formula, space group, system, method, remark, result, measured
monoclinic AuCoAsO4, #14, -, PBE+U, -, lattice constant a 10.45 Å; lattice constant b 5.109 Å; lattice constant c 10.05 Å; β of the conventional cell 117.3 °, -
tetragonal MnFePtPd, #99, -, GGA-PBEsol, not the ground state, net magnetic moment 1.85 μB/atom, -
trigonal ordered MoSe1.5Te0.5, #156, "ε_biax = -3% in the (0001) plane, all other strains zero", PBE+D3(BJ), -, lowest optical phonon at the zone centre (negative if imaginary) 35.15 cm⁻¹, -
CGeSi4, Imm2, -, GFN1-xTB (tight binding), -, bulk modulus 111 GPa, -
monoclinic Co3NiCu2, #8, +1% uniaxial deformation along [010], RPBE, -, density of states within about 0.2 eV of the Fermi level 0.979 states/eV per atom; spin polarisation near the Fermi level -66.41 %; largest spin moment on one atom 1.693 μB, -
O3-sodium chromium oxide, #166, -2% uniaxial deformation along [1-100], MACE-MPA-0+D3(BJ) (machine-learned potential), not the ground state, lowest optical phonon at the zone centre (negative if imaginary) 183.3 cm⁻¹, -
trigonal ordered In0.375Ga0.375Al0.25Sb, #156, -, GGA-PBE, -, computed band gap 0.00 eV, -
MnFeGaAs, P21, -, r²SCAN, -, net magnetic moment 1.04 μB/atom, -
tetragonal ordered MgSn0.5Si0.5N2, #82, +1.6% uniaxial deformation along [001], DFT-LDA, -, "hole mass (harmonic mean over directions) 1.121 m_e; energy relative to the unstrained cell 0.858 meV/atom; uniaxial stress, positive in tension 1.525 GPa", -
hexagonal ordered Ta0.5Nb0.5N, #187, pressure: 6 GPa, PET-MAD-S 1.6 (machine-learned potential), -, volume 10.4 Å³/atom, -
WMoSSe3, Pmn21, "+1% biaxial strain in the (010) plane, other dimensions held", PBE+D3(BJ), -, computed band gap 0.69 eV, -
orthorhombic zinc germanium dinitride, -, -, GGA-PBEsol, -, volume 11.4 Å³/atom, volume 11.40 Å³/atom (diffraction)
orthorhombic LuNbO4 (lutetium orthoniobate), #65, -, mBJ, doubtful, hole mass (harmonic mean over directions) 1.957 m_e, -
tetragonal Cd3STe2, #119, ε_biax = -1% in the (100) plane, r²SCAN, -, "energy relative to the unstrained cell 1.657 meV/atom; mean in-plane stress, positive in tension -0.703 GPa", -
trigonal TaNb2CN2, #156, -, GGA-PBE, -, volume 11.1 Å³/atom, -
Mo2VReS8, P-6m2, -, HSE, -, computed band gap 0.00 eV, -
orthorhombic Pt3Zn3Sb2, #25, pressure: 8 GPa, GGA-PBEsol, -, computed band gap 0.00 eV, -
marcasite-type osmium diphosphide, -, -2% uniaxial deformation along [100], MACE-MPA-0 (machine-learned potential), -, volume 14.7 Å³/atom, "unstrained OsP2 (Pnnm): volume 14.45 Å³/atom (120 K, diffraction)"
orthorhombic MnAu3, #65, -, GGA-PBE, not the ground state, net magnetic moment 1.06 μB/atom, -
tetragonal Hf3Si2, #127, -, PET-OMat-S (machine-learned potential), -, formation energy -0.80 eV/atom, -
zinc blende gallium bismide, -, -, RPBE, -, volume 35.5 Å³/atom, -
hexagonal ordered Pd2Ge0.5Si0.5, #187, -, r²SCAN, -, density of states within about 0.2 eV of the Fermi level 0.436 states/eV per atom, -
monoclinic CsH2PO4 (caesium dihydrogen phosphate), #11, ε_biax = -1.5% in the (001) plane, revPBE+D3(BJ), -, computed smallest direct gap 5.588 eV, -
cubic ZrSiO4 (zirconium(IV) silicate), #216, -, HSEsol, -, computed smallest direct gap 6.482 eV, -